In2 K2 Te3 in Fmm2, #42 by r²SCAN+rVV10 → cell volume per atom 35.2 Å³ per atom
Mo6 Na1 Sb2 in I4/mmm, #139 by r2SCAN → cell volume per atom 18.4 Å³ per atom
inverse spinel magnesium ferrite in Imma, #74 by r2SCAN → cell volume per atom 10.4 Å³ per atom; vs observed: MgFe2O4 (P4122): volume 9.98 Å³/atom (diffraction)
O6 Sc1 Te1 Tl1 in P321, #150 by r2SCAN → cell volume per atom 12.7 Å³ per atom